DFT results

(C4H6N2Br)Br (P21/m) by r2SCAN+D4 => average volume per atom 14.4 Å³ per atom
TaP2 (Cmc21) by DFT (r2SCAN) => average volume per atom 16.1 Å³ per atom
rhombohedral FeF3 (R-3c) by DFT (r2SCAN) => average volume per atom 12.8 Å³ per atom [observed: volume = 12.98 Å³/atom (diffraction)]
Ca3N2 (P-3m1) by r2SCAN+rVV10 => average volume per atom 16.9 Å³ per atom